Computed values

β-cristobalite SiO2 [I-42d] | MS2 | volume per atom 15 Å³ per atom; vs measured: SiO2 (P3121): volume = 12.58 Å³/atom (diffraction)